DFT results

## Hf3Ti3CoSb2 (hafnium titanium cobalt antimonide) [P-62m]
DFT-r2SCAN results
crystallographic density Dx: 9.540 g cm⁻³
mean nearest-neighbor separation: 2.722 Å
unit-cell edge length a: 7.579 Å
unit-cell parameter c: 3.435 Å
average Ti-site bond length (13 nearest neighbors): 3.111 Å

## Sc3Ag3ReSe8 [R-3m]
DFT-r2SCAN results
crystallographic density Dx: 6.138 g cm⁻³
mean nearest-neighbor separation: 2.678 Å
unit-cell edge length a: 7.673 Å
unit-cell parameter c: 20.32 Å
average Re-site bond length (6 nearest neighbors): 2.587 Å

## Ba5P2OSe [P4/mmm]
DFT-HSE06 results
crystallographic density Dx: 4.636 g cm⁻³
mean nearest-neighbor separation: 2.991 Å
unit-cell edge length a: 5.016 Å
unit-cell parameter c: 12.01 Å
average P-site bond length (9 nearest neighbors): 3.535 Å

## NaLiCuF6 [P-31m]
DFT-PBEsol results
crystallographic density Dx: 3.137 g cm⁻³
mean nearest-neighbor separation: 1.981 Å
unit-cell edge length a: 4.950 Å
unit-cell parameter c: 10.35 Å

## TaIr2 [Fd-3m]
DFT-r2SCAN results
crystallographic density Dx: 19.64 g cm⁻³
mean nearest-neighbor separation: 2.714 Å
unit-cell edge length a: 7.258 Å
average Ir-site bond length (6 nearest neighbors): 2.566 Å

## intermetallic Hf3Zr3RuBi2 [P-62m]
DFT-r2SCAN results
crystallographic density Dx: 11.05 g cm⁻³
mean nearest-neighbor separation: 2.867 Å
unit-cell edge length a: 7.926 Å
unit-cell parameter c: 3.668 Å
average Ru-site bond length (6 nearest neighbors): 2.644 Å

## intermetallic Ca2Ir2Pb [Immm]
DFT-r2SCAN results
crystallographic density Dx: 9.732 g cm⁻³
mean nearest-neighbor separation: 2.767 Å
unit-cell edge length a: 4.314 Å
b-axis lattice constant: 5.934 Å
unit-cell parameter c: 8.954 Å
average Pb-site bond length (4 nearest neighbors): 2.773 Å

## FeI3 [C2/m]
r²SCAN+rVV10 results
crystallographic density Dx: 5.168 g cm⁻³
mean nearest-neighbor separation: 2.766 Å
unit-cell edge length a: 6.961 Å
b-axis lattice constant: 12.05 Å
unit-cell parameter c: 7.069 Å
β (conventional cell): 108.8 degrees

## URh2Ge2 (uranium rhodium germanide) [Fmmm]
DFT-PBEsol results
crystallographic density Dx: 11.63 g cm⁻³
mean nearest-neighbor separation: 2.559 Å
unit-cell edge length a: 5.719 Å
b-axis lattice constant: 5.726 Å
unit-cell parameter c: 10.28 Å
average Ge-site bond length (5 nearest neighbors): 2.434 Å

## Nb2Fe2In [P4/mbm]
DFT-PBEsol results
crystallographic density Dx: 9.164 g cm⁻³
mean nearest-neighbor separation: 2.589 Å
unit-cell edge length a: 7.066 Å
unit-cell parameter c: 2.993 Å
average Nb-site bond length (6 nearest neighbors): 2.562 Å

## intermetallic Ca2Al3Ga5 [Pm]
DFT-r2SCAN results
crystallographic density Dx: 4.222 g cm⁻³
mean nearest-neighbor separation: 2.660 Å
unit-cell edge length a: 6.072 Å
b-axis lattice constant: 6.084 Å
unit-cell parameter c: 6.153 Å
β (conventional cell): 118.1 degrees

## SnReS4 (tin rhenium sulfide) [P3m1]
rVV10 results
crystallographic density Dx: 5.720 g cm⁻³
mean nearest-neighbor separation: 2.515 Å
unit-cell edge length a: 3.506 Å
unit-cell parameter c: 11.81 Å
average Re-site bond length (6 nearest neighbors): 2.469 Å

## ZrSeTe [C2/m]
rVV10 results
crystallographic density Dx: 5.669 g cm⁻³
mean nearest-neighbor separation: 2.795 Å
unit-cell edge length a: 14.62 Å
b-axis lattice constant: 3.893 Å
unit-cell parameter c: 6.780 Å
β (conventional cell): 115.3 degrees

## Rb2Li2RhO4 [C2/m]
DFT-PBEsol results
crystallographic density Dx: 5.148 g cm⁻³
mean nearest-neighbor separation: 2.088 Å
unit-cell edge length a: 11.88 Å
b-axis lattice constant: 3.285 Å
unit-cell parameter c: 6.104 Å
β (conventional cell): 107.8 degrees

## In5BP3Sb3 [P3m1]
DFT-r2SCAN results
crystallographic density Dx: 5.153 g cm⁻³
mean nearest-neighbor separation: 2.530 Å
unit-cell edge length a: 4.286 Å
unit-cell parameter c: 21.13 Å
average B-site bond length (4 nearest neighbors): 2.382 Å

## Ba2MgMoO6 [Fm-3m]
DFT-PBEsol results
crystallographic density Dx: 6.211 g cm⁻³
mean nearest-neighbor separation: 2.129 Å
unit-cell edge length a: 8.067 Å
average Ba-site bond length (12 nearest neighbors): 2.854 Å
observed: a = 8.084 Å